MnFe<sub>3</sub>S<sub>4</sub> (P-42m) by rev-vdW-DF2+SOC → DOS within ~0.2 eV of E<sub>F</sub> 0.746 states/eV per atom, highest spin moment of any atom 1.092 μ_B, maximum absolute site-resolved orbital moment m<sub>orb</sub> 0.030 μ_B
HfTaZr (Imma) by PBEsol → DOS within ~0.2 eV of E<sub>F</sub> 2.164 states/eV per atom, E − E(P3m1) 144.2 meV/atom
AlCo (Pnma) by rev-vdW-DF2 → DOS within ~0.2 eV of E<sub>F</sub> 0.893 states/eV per atom
TiPt<sub>2</sub>Al<sub>5</sub> (I4/mmm) by r2SCAN → DOS within ~0.2 eV of E<sub>F</sub> 0.286 states/eV per atom
V<sub>4</sub>Pd<sub>3</sub>Pt (Fmm2) by SOGGA → DOS within ~0.2 eV of E<sub>F</sub> 1.147 states/eV per atom
alpha-Bi, shear strain of +2.25% between the [1-100] and [11-20] directions by WC (remark: doubtful: the k-mesh, or the interpolation on it, may be too coarse) → DOS within ~0.2 eV of E<sub>F</sub> 0.119 states/eV per atom
RePd<sub>5</sub> (Cmmm), (001)-plane biaxial strain: -1.2% by r2SCAN+SOC → DOS within ~0.2 eV of E<sub>F</sub> 0.869 states/eV per atom, ΔE vs. the undeformed cell 3.948 meV/atom, half-trace of the in-plane stress tensor (compression negative) -3.584 GPa
SrP (C2/m) by HSE06 → DOS within ~0.2 eV of E<sub>F</sub> 0.329 states/eV per atom
Cu<sub>2</sub>Al<sub>3</sub> (I4/mmm) by r2SCAN → DOS within ~0.2 eV of E<sub>F</sub> 0.322 states/eV per atom
Mn<sub>2</sub>SnPb<sub>3</sub> (Fmm2) by r2SCAN → DOS within ~0.2 eV of E<sub>F</sub> 0.707 states/eV per atom, spin polarization near E<sub>F</sub> -38.91 %, highest spin moment of any atom 3.678 μ_B
VSCl (C2/m), uniaxial strain ε = -2.4% along [010] by rev-vdW-DF2 (remark: doubtful: the average over energy may be far from the value at the Fermi level itself, and can even change the other way) → DOS within ~0.2 eV of E<sub>F</sub> 0.683 states/eV per atom
SrHg<sub>2</sub>InBi (C2/m) by vdW-DF (remark: doubtful) → DOS within ~0.2 eV of E<sub>F</sub> 0.228 states/eV per atom
Mn<sub>3</sub>CoSn<sub>4</sub> (P4/mmm) by AM05 → DOS within ~0.2 eV of E<sub>F</sub> 0.675 states/eV per atom, spin polarization near E<sub>F</sub> -21.45 %, highest spin moment of any atom 3.190 μ_B
LuB<sub>2</sub>C<sub>2</sub> (P4/mbm), using the YB<sub>2</sub>C<sub>2</sub> cell parameters by r2SCAN → DOS within ~0.2 eV of E<sub>F</sub> 0.173 states/eV per atom
Ca<sub>4</sub>RhGa<sub>3</sub> (Pmm2) by PBEsol → DOS within ~0.2 eV of E<sub>F</sub> 0.563 states/eV per atom
In3GaAs3Sb (P4/mmm) by BEEF-vdW → DOS within ~0.2 eV of E<sub>F</sub> 0.593 states/eV per atom
MnRhCoAl (F-43m) by LDA+SOC → DOS within ~0.2 eV of E<sub>F</sub> 0.530 states/eV per atom, highest spin moment of any atom 2.932 μ_B, maximum absolute site-resolved orbital moment m<sub>orb</sub> 0.027 μ_B
Nd<sub>2</sub>CuO<sub>4</sub> (I4/mmm), using the Dy<sub>2</sub>CuO<sub>4</sub> cell parameters by PBEsol → DOS within ~0.2 eV of E<sub>F</sub> 1.649 states/eV per atom, spin polarization near E<sub>F</sub> 95.63 %, highest spin moment of any atom 2.690 μ_B; vs measured: unstrained Nd2CuO4 (I4/mmm): ordered moment 1.3 μB (for Nd, 0.4 K, neutron diffraction)
NiCo2CuSn4 (C2/m) by HISS → DOS within ~0.2 eV of E<sub>F</sub> 0.351 states/eV per atom
BaAgGa<sub>2</sub> (Cmcm) by r2SCAN → DOS within ~0.2 eV of E<sub>F</sub> 0.451 states/eV per atom
Nb<sub>3</sub>Si<sub>2</sub> (P4/mbm) by PBEsol+SOC → DOS within ~0.2 eV of E<sub>F</sub> 0.711 states/eV per atom
CrCo<sub>5</sub> (P4/mmm) by r2SCAN → DOS within ~0.2 eV of E<sub>F</sub> 0.816 states/eV per atom, spin polarization near E<sub>F</sub> -24.55 %, highest spin moment of any atom 1.889 μ_B
Sc<sub>2</sub>InTe (P6<sub>3</sub>/mmc) by r2SCAN+rVV10 → DOS within ~0.2 eV of E<sub>F</sub> 0.597 states/eV per atom
Ga<sub>4</sub>AsBi<sub>3</sub> (P-43m) by HSE06 → DOS within ~0.2 eV of E<sub>F</sub> 0.023 states/eV per atom
Mn<sub>2</sub>Ge (P6<sub>3</sub>/mmc) by PBEsol → DOS within ~0.2 eV of E<sub>F</sub> 0.942 states/eV per atom, spin polarization near E<sub>F</sub> -20.02 %, highest spin moment of any atom 2.163 μ_B
Al<sub>4</sub>Bi<sub>2</sub>SeS (I-4m2) by r2SCAN → DOS within ~0.2 eV of E<sub>F</sub> 0.268 states/eV per atom
CdRhF<sub>6</sub> (R-3) by PBEsol → DOS within ~0.2 eV of E<sub>F</sub> 0.843 states/eV per atom, spin polarization near E<sub>F</sub> -97.14 %, highest spin moment of any atom 0.524 μ_B
W<sub>3</sub>S<sub>2</sub> (I4/mmm) by rVV10 → DOS within ~0.2 eV of E<sub>F</sub> 0.832 states/eV per atom
Nb<sub>5</sub>W<sub>4</sub>Mo (P4/mmm) by HSE06 → DOS within ~0.2 eV of E<sub>F</sub> 0.597 states/eV per atom, G<sub>VRH</sub> 57.83 GPa, Young's modulus (Voigt–Reuss–Hill average) 161.0 GPa, elastic modulus C<sub>11</sub> 393.9 GPa, elastic modulus C<sub>12</sub> 182.0 GPa, elastic modulus C<sub>13</sub> 174.0 GPa
BaSr4Ca (Amm2) by HSE06 → DOS within ~0.2 eV of E<sub>F</sub> 1.076 states/eV per atom
Ti<sub>4</sub>NiRh (P4/mmm) by r2SCAN → DOS within ~0.2 eV of E<sub>F</sub> 0.649 states/eV per atom
Mo<sub>4</sub>N<sub>3</sub> (I4/mmm) by HSE06 → DOS within ~0.2 eV of E<sub>F</sub> 0.699 states/eV per atom